crystal & space group & method & computed HISS band gap [eV] & computed excess of the smallest direct bandgap over the fundamental bandgap at the HISS level [eV] & experimental value \\
\hline
SrBi$_{2}$O$_{6}$ & P6$_{3}$/mcm & HISS & 3.30 & 0.25 & SrBi2O6 (P-31m): optical gap 2.0 eV (diffuse reflectance) \\
AgCuGeTe$_{3}$ & Cc & HISS & 0.43 & 0.00 & - \\
EuGaF$_{5}$ & P2$_{1}$ & HISS & 3.77 & 0.00 & - \\
LaAuSn & F-43m & HISS & 0.34 & 0.71 & - \\
LiV2F7 & P-1 & HISS & 5.51 & 0.09 & - \\
α-Cs2CdI4 & P21/m & HISS & 4.16 & 0.00 & - \\
CuAlTe2 & I-42d & HISS & 2.56 & 0.01 & band gap 2.06 eV \\
B2SeS & R3m & HISS & 3.27 & 1.37 & - \\
Cs$_{3}$ZnBr$_{5}$ & I4/mcm & HISS & 5.59 & 0.01 & - \\
CsGeI$_{3}$ & R3m & HISS & 1.26 & 0.00 & band gap 1.53 eV \\
chalcopyrite CuBS$_{2}$ & - & HISS & 3.24 & 0.00 & optical gap 3.61 eV (at an unstated temperature, by diffuse reflectance, on a powder) \\
AlP & Pbca & HISS & 3.10 & 0.23 & AlP (zincblende, F-43m): band gap 2.41 eV (300 K, indirect) \\
TlLuTe2 & P63/mmc & HISS & 0.84 & 1.78 & - \\
IrMo$_{2}$Te$_{4}$I$_{3}$ & P312 & HISS & 1.53 & 0.00 & - \\
Cs2PtI6 & Fm-3m & HISS & 1.46 & 0.03 & optical gap 1.3 eV (powder, UV-vis-NIR with integrating sphere) \\
Sb2OS2 & Pccn & HISS & 2.62 & 0.29 & - \\
half-Heusler LiMgSb & F$\bar{4}$3m & HISS & 1.87 & 0.96 & - \\
CsTlBr$_{3}$ & Fm$\bar{3}$m & HISS & 0.82 & 0.76 & - \\
Cs$_{4}$Pb$_{2}$Sn$_{3}$ & P2$_{1}$ & HISS & 1.15 & 0.12 & - \\
CsAu2As & Pnma & HISS & 2.37 & 0.02 & - \\